Calculated properties

MACE-MPA-0 (machine-learned potential) run on TaW2 [Fd-3m] finished: longitudinal speed of sound in a polycrystal = 4.843 km/s, transverse speed of sound in a polycrystal = 2.329 km/s, elastic Debye temperature = 301.0 K
r2SCAN run on VFeCu4 [Cmmm] (remark: doubtful) finished: longitudinal speed of sound in a polycrystal = 5.104 km/s, transverse speed of sound in a polycrystal = 2.546 km/s, elastic Debye temperature = 371.7 K
PET-OMat-S (machine-learned potential) run on UPt4Cu [F-43m] finished: longitudinal speed of sound in a polycrystal = 4.182 km/s, transverse speed of sound in a polycrystal = 2.253 km/s, elastic Debye temperature = 288.5 K
PBEsol run on HfSTe [F-43m] finished: longitudinal speed of sound in a polycrystal = 3.045 km/s, transverse speed of sound in a polycrystal = 1.662 km/s, elastic Debye temperature = 184.6 K
PBEsol run on MnZnF4 [P-1] (remark: not the ground state) finished: longitudinal speed of sound in a polycrystal = 5.327 km/s, transverse speed of sound in a polycrystal = 2.473 km/s, elastic Debye temperature = 361.6 K
PBEsol run on CrAu3 [I4/mmm] finished: longitudinal speed of sound in a polycrystal = 3.738 km/s, transverse speed of sound in a polycrystal = 1.750 km/s, elastic Debye temperature = 231.2 K
PBEsol run on Ru4Co2MnNi [Amm2] finished: longitudinal speed of sound in a polycrystal = 6.669 km/s, transverse speed of sound in a polycrystal = 3.668 km/s, elastic Debye temperature = 535.1 K
PBEsol run on FeNi3S4 [P-43m] finished: longitudinal speed of sound in a polycrystal = 4.437 km/s, transverse speed of sound in a polycrystal = 2.461 km/s, elastic Debye temperature = 324.0 K
r2SCAN run on HfZrCoSi2 [I-4m2] finished: longitudinal speed of sound in a polycrystal = 5.176 km/s, transverse speed of sound in a polycrystal = 2.485 km/s, elastic Debye temperature = 325.6 K
PBEsol run on FeAlPb [I4mm] (remark: doubtful: two programs disagree under PBEsol) finished: longitudinal speed of sound in a polycrystal = 2.586 km/s, transverse speed of sound in a polycrystal = 1.520 km/s, elastic Debye temperature = 194.0 K
MACE-MPA-0 (machine-learned potential) run on Sr2ZrTaO6 [Fm-3m] finished: longitudinal speed of sound in a polycrystal = 6.286 km/s, transverse speed of sound in a polycrystal = 3.326 km/s, elastic Debye temperature = 459.2 K
SevenNet-l3i5 (machine-learned potential) run on LiIn3 [Pm-3m] finished: longitudinal speed of sound in a polycrystal = 2.507 km/s, transverse speed of sound in a polycrystal = 0.797 km/s, elastic Debye temperature = 93.84 K
r2SCAN run on AgSbTe2 [R-3m] finished: longitudinal speed of sound in a polycrystal = 3.347 km/s, transverse speed of sound in a polycrystal = 1.658 km/s, elastic Debye temperature = 181.8 K; vs lab value: AgSbTe2 (alloy, Fm-3m): longitudinal speed of sound 2.758 km/s (97% dense, ultrasonic pulse-echo), transverse speed of sound 1.629 km/s (97% dense, ultrasonic pulse-echo)
PET-OMAD-S (machine-learned potential) run on LiNbIrGa [F-43m] finished: longitudinal speed of sound in a polycrystal = 4.866 km/s, transverse speed of sound in a polycrystal = 2.454 km/s, elastic Debye temperature = 338.1 K
MACE-MPA-0 (machine-learned potential) run on Ni2TiO4 [Fd-3m] finished: longitudinal speed of sound in a polycrystal = 7.241 km/s, transverse speed of sound in a polycrystal = 3.797 km/s, elastic Debye temperature = 573.5 K
PET-MAD-S 1.6 (machine-learned potential) run on SrCa3Po4 [Pm-3m] finished: longitudinal speed of sound in a polycrystal = 3.379 km/s, transverse speed of sound in a polycrystal = 1.996 km/s, elastic Debye temperature = 199.7 K
PBEsol run on CoNi3Se4 [P-43m] finished: longitudinal speed of sound in a polycrystal = 3.459 km/s, transverse speed of sound in a polycrystal = 1.784 km/s, elastic Debye temperature = 228.2 K
PET-OMat-S (machine-learned potential) run on YS [Fm-3m], in the unit cell of LaS finished: longitudinal speed of sound in a polycrystal = 3.973 km/s, transverse speed of sound in a polycrystal = 2.072 km/s, elastic Debye temperature = 234.9 K; vs lab value: YS (Fm-3m): transverse speed of sound 3.18 km/s (from the elastic constants, on a single crystal); unstrained YS (NaCl structure, Fm-3m): Debye temperature 387 K (from elastic constants, from measured elastic constants); unstrained YS (NaCl type, Fm-3m): longitudinal speed of sound 5794 m/s (polycrystal)
PBEsol run on Rh3Co2 [Cmmm] finished: longitudinal speed of sound in a polycrystal = 6.101 km/s, transverse speed of sound in a polycrystal = 3.328 km/s, elastic Debye temperature = 476.6 K
PET-OMat-S (machine-learned potential) run on EuAg4Sn [F-43m] finished: longitudinal speed of sound in a polycrystal = 3.220 km/s, transverse speed of sound in a polycrystal = 1.594 km/s, elastic Debye temperature = 190.8 K
PET-OMat-S (machine-learned potential) run on Rh7Si [Fm-3m] finished: longitudinal speed of sound in a polycrystal = 6.040 km/s, transverse speed of sound in a polycrystal = 3.336 km/s, elastic Debye temperature = 461.5 K
PBEsol run on Mn4Bi3 [C2/m] finished: longitudinal speed of sound in a polycrystal = 3.252 km/s, transverse speed of sound in a polycrystal = 1.923 km/s, elastic Debye temperature = 235.1 K
SevenNet-0 (machine-learned potential) run on NaScRuH6 [F-43m] finished: longitudinal speed of sound in a polycrystal = 5.478 km/s, transverse speed of sound in a polycrystal = 2.820 km/s, elastic Debye temperature = 453.8 K
MACE-MPA-0 (machine-learned potential) run on V4Fe7RhSi4 [P-43m] finished: longitudinal speed of sound in a polycrystal = 7.640 km/s, transverse speed of sound in a polycrystal = 3.733 km/s, elastic Debye temperature = 557.6 K